Within DFT (PBE), an Al dopant on a Ni site (Al(Ni)) in CoPt2NiSi4 [No. 6] (substitution level 1/4) is found to have a mean density of states in a window of roughly ±0.4 eV centred on EF of 0.321 states/eV per atom.

MgZnSnO4 [No. 26] was studied in DFT (PBE), where its density equals 5.426 g/cm³, its mean nearest-neighbor separation equals 1.979 angstrom, its lattice parameter along the a axis equals 3.237 angstrom, its lattice constant b equals 5.294 angstrom, its c equals 9.730 angstrom and its mean nearest-neighbour (NN) distance of magnesium for a coordination number of 6 equals 2.215 angstrom.

B2 NiAl(1 1 0) (10.2-Å-thick slab) was studied in DFT (PBEsol) (remark: doubtful: it includes the strain energy of another functional's geometry), where its surface energy equals 1.83 J/m2.

Within DFT (PBE), ordered Rb0.5K0.5Cl(1 1 0) [No. 123] (13.1-Å-thick slab) is found to have an ionisation energy of 6.06 eV.

Within PET-OMAD-S+D3(BJ) (machine-learned potential), ordered Sb2Se1.25S1.75 [No. 6] is found to have an isotropic shear modulus μ (Hill approximation) of 21.52 GPa, an E_VRH of 55.03 GPa, a frequency of the highest optical mode at Γ in the computed cell of 294.2 cm^-1, a mixing enthalpy with respect to Pnma Sb2Se3 and Pnma Sb2S3 of 5.854 meV atom⁻¹ and a Poisson's ratio (Voigt–Reuss–Hill average) of 0.279.

Within DFT (PBEsol), AgBiPI [No. 160] is found to have a lowest ω_opt(Γ) (< 0 if imaginary) of 56.53 cm^-1.

Within PET-MAD-S 1.6 (machine-learned potential), ordered AlAs0.75Sb0.25 [No. 6] is found to have a V/N of 24.5 Å^3/atom.

A Zr dopant on a vanadium site (Zr(V)) in rutile VO2 (substitution level 1/8) was studied in DFT (PBE), where its lattice parameter along the a axis equals 4.616 angstrom, its c equals 2.906 angstrom, its average nearest-neighbor distance at the 6-coordinate dopant site equals 2.085 angstrom and its relative change in volume per atom equals 3.832 %.

scheelite-type PbWO4 [No. 88] was studied in DFT (PBE), where its E_f equals -1.96 eV per atom. In the lab, it shows a formation enthalpy of -1121 kJ/mol (298 K, Kubaschewski's thermochemical tables).

Within revTPSS, La3YO6 [No. 148] (remark: doubtful: it includes the strain energy of another functional's geometry) is found to have an E_f of -3.47 eV per atom.

Within hybrid DFT (HSE06), wurtzite MgTe(11-20) (6.9-Å-thick slab) is found to have an ionisation energy of 6.34 eV.

ordered InP0.5As0.5(11-20) [No. 160] (4.3-Å-thick slab) was studied in PBEsol+D3(BJ), where its theoretical bandgap equals 1.67 eV.